Cs3Cr2Br9 (P63/mmc): theory against experiment

### Volume
| source | value | notes |
|---|---|---|
| r2SCAN+U+rVV10 | 32.29 Å³/atom | calculated |
| r²SCAN | 34.17 Å³/atom | calculated |
| lab | 32.60 Å³/atom | diffraction |
| lab | 32.56 Å³/atom | diffraction |